DFT results

Compound; Space group; System; measured; Functional; Remark; Result
CsCl-type TlCl; -; -; bulk modulus 24.04 GPa (CsCl type, single crystal, 300 K, adiabatic, ultrasonic pulse); revPBE; -; bulk modulus B 16 GPa
rock-salt EuS; Fm-3m; -; formation enthalpy -443.5 kJ/mol; PET-OMat (a learned potential that was trained on PBE), at its own relaxed structure and not DFT's; -; heat of formation -2.17 eV per atom
Mn3Ta2O8; I41/a; -; -; optB86b-vdW; in its own antiferromagnetic order; net magnetic moment μ 0.00 μB per atom
YAu2; I4/mmm; -; formation enthalpy -253.8 kJ/mol (high-temperature direct synthesis calorimetry); optB86b-vdW; -; heat of formation -0.91 eV per atom
LiBH4; Pnma; -; formation enthalpy -194.2 kJ/mol; vdW-DF3-opt2; -; heat of formation -0.35 eV per atom
monoclinic Cu6Sn5; -; -; formation enthalpy -77.4 kJ/mol (η', 298 K); RPBE; -; heat of formation 0.01 eV per atom
hcp Er; -; -; ordered moment 9 μB (hcp, for Er, neutron diffraction); revPBE; 4f moments left out; local spin moment on Er 0.00 Bohr magnetons
Ti3GeC2; P63/mmc; -; highest zone-centre phonon 664 cm⁻¹ (highest Raman-active mode, A1g, Raman spectroscopy); DFT-PBEsol; without LO-TO splitting; highest Γ-point phonon frequency 679 1/cm
alpha-CsCl; -; -; CsCl (Pm-3m): highest zone-centre phonon 101 cm⁻¹ (film, far-infrared transmission); DFT-HSE06; without LO-TO splitting; highest Γ-point phonon frequency 80 1/cm
K2Hg3Sn2S8; Aea2; -; -; optB86b-vdW; -; heat of formation -0.56 eV per atom
K3Ta2AsSe11; Cc; -; volume 27.78 Å³/atom (diffraction); r²SCAN0; -; mean atomic volume 28.8 Å3/atom
InF3; R-3c; -; a = 5.419, c = 14.43 Å (VF3 type); DFT-PBE; -; "a-axis length 5.589 angstrom; unit-cell parameter c 14.569 angstrom"
Na2W2O7; Cmce; -; -; r²SCAN+D3; -; ε_inf 3.13
weissbergite (TlSbS2); P-1; -; volume 26.66 Å³/atom (diffraction); SCAN; -; mean atomic volume 27.6 Å3/atom
rock-salt SnTe; -; -; band gap 0.18 eV (NaCl type, 300 K); BEEF-vdW; -; calculated direct band gap 0.24 eV
B1 GdN; -; -; formation enthalpy -1.72 eV/atom (rock salt); revPBE; -; heat of formation -1.42 eV per atom
Cd2SiO4; Fddd; -; a = 6.011 Å (single crystal, single-crystal X-ray diffraction, on the paper's own axes); SCAN; -; "a-axis length 5.998 angstrom; unit cell dimension b 9.790 angstrom; unit-cell parameter c 11.858 angstrom"
HfRh; Pm-3m; -; -; AM05; -; net magnetic moment μ 0.00 μB per atom
chalcopyrite CuAlSe2; I-42d; -; a = 5.6, c = 10.9 Å (experimental value quoted from Hahn et al.); HSEsol; -; "a-axis length 5.569 angstrom; unit-cell parameter c 10.968 angstrom"
TmIn3; Pm-3m; -; volume 23.53 Å³/atom (diffraction); optB86b-vdW; -; mean atomic volume 23.9 Å3/atom
Ag8SnSe6; Pmn21; -; a = 7.917, b = 7.822, c = 11.045 Å (on the paper's own axes); revPBE; it relaxed far from the starting structure; "a-axis length 8.106 angstrom; unit cell dimension b 8.087 angstrom; unit-cell parameter c 11.574 angstrom"
La4Cu6MnS10; P-1; structure relaxed at the r²SCAN level; -; PBE0; -; calculated Eg 3.19 eV
BaCuTeF; P4/nmm; -; -; r²SCAN-L; -; mean atomic volume 23.0 Å3/atom
SnP2S6; R3; geometry: r2SCAN-rVV10; -; G₀W₀@HSE06; -; calculated direct band gap 2.94 eV